Q: What does r2SCAN meta-GGA give for ZrPdGa (space group P63/mmc, hexagonal)?
A: The principal component of the electric field gradient at the zirconium site is -2.02 ×10²¹ V/m², the asymmetry parameter of the electric field gradient at Zr is 0.02, the magnitude of e²qQ/h at the Zr site is 8.58 MHz, the highest ν_NQR(Zr) is 2.57 MHz, the principal component of the electric field gradient at the palladium site is 9.71 ×10²¹ V/m² and the asymmetry parameter of the electric field gradient at Pd is 0.01.

Q: What does r2SCAN meta-GGA give for TlIr2F11 (space group Ibam)?
A: The first-neighbor distance r(Ir–F) is 1.85 angstrom and the first-neighbor distance r(Tl–F) is 2.86 angstrom.

Q: What does r2SCAN meta-GGA give for HfTi2Fe3 (space group P4/mmm, tetragonal)?
A: The formation energy from the elements is -0.16 eV atom⁻¹.

Task: estimate the r²SCAN+rVV10 shifted to the HSE06 gap result for Ba4AsS2Br (space group P2/m, monoclinic).
Answer: long-wavelength refractive index 2.37, high-frequency relative permittivity 5.61, real part of the complex refractive index at 589 nm 2.48, long-wavelength birefringence 0.071, birefringence at 589 nm 0.217 and lowest photon energy with direct absorption coefficient α_dir ≥ 1 μm⁻¹ 1.13 eV

Q: What does r2SCAN meta-GGA give for TmFe2Ge2 (space group I4/mmm)?
A: The Re ε_r at 633 nm wavelength is -0.84 and the imaginary part of the relative permittivity at 633 nm is 16.

Q: What does r2SCAN meta-GGA give for MgAg4Au2 (space group P1, triclinic)?
A: The resistivity × MFP, worst axis is 13.2 ×10⁻¹⁶ Ω m².

Task: estimate the r2SCAN meta-GGA result for BiVO4 (space group C2).
Answer: Pugh's ratio B/G 1.11, longitudinal elastic wave velocity (v_l) 2.95 km/s, sound velocity v_T (shear mode) 1.88 km/s, Debye-averaged speed of sound 2.07 km/s, θ_Debye 248 K and theoretical minimum κ_L 0.60 W m-1 K-1

Q: What does r2SCAN meta-GGA give for WC-type VN (space group P-6m2, hexagonal)?
A: The average partial charge on vanadium by Bader partitioning is 1.49 e and the average partial charge on nitrogen by Bader partitioning is -1.49 e.

Task: estimate the r2SCAN meta-GGA result for RbK3(O2)4 (space group I4/mmm).
Answer: distance to the convex hull 32 meV atom⁻¹, cohesion energy 3.08 eV atom⁻¹ and crystallographic density D_x 2.40 g/cm³

Q: What does r2SCAN meta-GGA give for HfZrAg3 (space group P4/nmm)?
A: The elastic constant C11 is 154 GPa, the elastic constant C12 is 119 GPa, the elastic constant C13 is 99.3 GPa, the elastic constant C33 is 174 GPa, the elastic constant C44 is 66.4 GPa and the elastic constant C66 is 97.8 GPa.

Task: estimate the r2SCAN meta-GGA result for TbCu4Al8 (space group I4/mmm, tetragonal).
Answer: average partial charge on terbium by Bader partitioning 1.33 e, average partial charge on copper by Bader partitioning -1.48 e and average partial charge on aluminum by Bader partitioning 0.57 e

Task: estimate the r²SCAN+rVV10 result for C3H2F3N (space group P212121, orthorhombic).
Answer: V/N 11.4 Å^3/atom
Measurements on C3H2F3N (P212121) find a volume of 12.58 Å³/atom (163 K, diffraction).

Task: estimate the r2SCAN meta-GGA result for Sr3Pd2In9 (space group Immm, orthorhombic).
Answer: absorption cross section per unit volume of a small sphere in water from 400 to 700 nm 16 μm²/μm³ and absorption cross section per unit volume of a small sphere in water from 700 to 1350 nm 4.4 μm²/μm³

Task: estimate the r2SCAN meta-GGA result for Ta2NbIn (space group P4/mmm).
Answer: Re ε_r at 633 nm wavelength 4.6 and imaginary part of the relative permittivity at 633 nm 25

Q: What does r2SCAN meta-GGA give for Ni6GaGe (space group P4/mmm, tetragonal)?
A: The unscreened intraband plasma energy is 2.63 eV, the minimum unscreened plasma energy over polarizations is 2.52 eV, the first (lowest) plasmon energy is 18.06 eV, the quasi-static Q_LSPR (−ε_1/ε_2) at 633 nm is 0.51, the solar absorptance of an opaque sample is 32 % and the luminous transmittance of a 10 nm thick film is 18 %.

Task: estimate the r²SCAN+SOC result for TlYSe2 (space group R-3m, rhombohedral).
Answer: energy separation of the spin-split valence bands 0.00 meV, valence-band linear Rashba/Dresselhaus spin-splitting coefficient 0.00 eV Å, conduction-band spin splitting 0.00 meV and conduction band spin splitting parameter α_c 0.00 eV Å